DFT results

optB88-vdW run on LaAuSb2 in P4/nmm finished: lattice constant a = 4.497 Å, lattice constant c = 10.520 Å; vs measured: a = 4.434, c = 10.472 Å (tetragonal ZrCuSi2 type, powder XRD)